At the SevenNet-0 (machine-learned potential) level, NbTaAl in No. 194 shows a V/N of 17 Å3/atom.
According to SevenNet-0 (machine-learned potential), B2 PdAl in No. 221 has a V/N of 15 Å3/atom.
As measured, Ag (Fm-3m) has a volume of 16.87 Å³/atom (diffraction). According to DFT-LDA, bcc elemental silver has a V/N of 16 Å3/atom.
According to MACE-MPA-0 (machine-learned potential), Ag2AlFeCl6I2 in No. 1 (1/1 superlattice) (remark: doubtful: it relaxed to a cell whose proportions differ from the given one's by over 8%) has a V/N of 37 Å3/atom.
According to HSE12s, BaSrPb4 in No. 11 (2/2 superlattice) has a V/N of 36 Å3/atom.
According to r2SCAN+D3(BJ), Sn4S5Se2Te in No. 156 has a V/N of 25 Å3/atom.
According to r2SCAN meta-GGA, Hf2NiCu3AlGa in No. 156 (2/2 superlattice) has a V/N of 15 Å3/atom.
According to MACE-MPA-0 (machine-learned potential), Sr2FeCuO4 in No. 38 (1/1 superlattice) has a V/N of 15 Å3/atom.
At the rMS-RPBEl level, ZrTaC2 in No. 166 (2/2 superlattice) shows a V/N of 12 Å3/atom.
At the r2SCAN meta-GGA level, lanthanum lutetium oxide in No. 10 (1/1 superlattice) shows a V/N of 15 Å3/atom.
When V3Pt (Pm-3n) is measured, the volume is 13.89 Å³/atom (diffraction). At the DFT (PBEsol) level, Cr3Si-type V3Pt shows a V/N of 13 Å3/atom.
At the DFT (PBEsol) level, Cs2SnGeCl2Br4 in No. 8 (1/1 superlattice) shows a V/N of 35 Å3/atom.